Cd2Mg2S3Se [Pmm2], at 2 GPa; DFT-PBEsol; volume: 23.6 Å³/atom
In4TeSe2S [Cm]; DFT (LDA); volume: 28.4 Å³/atom
BaSi₂ [C2/m]; DFT-PBEsol; volume: 24.5 Å³/atom [measured: BaSi2 (P-3m1): volume 25.20 Å³/atom (diffraction)]
MgCd3Hg2Te6 [P3m1]; DFT (r2SCAN); volume: 35.1 Å³/atom
Cd₅MgS₆ [Cm], (010)-plane biaxial strain: -2.4%; DFT (r2SCAN); volume: 24.3 Å³/atom
Cu₅Zr [F-43m]; DFT (r2SCAN); volume: 13.2 Å³/atom
AgCsTe [P4/nmm]; PET-OMAD-S (machine-learned potential); volume: 33.7 Å³/atom
AuCu₃Zn₄ [P4/mmm]; DFT-PBEsol; volume: 13.1 Å³/atom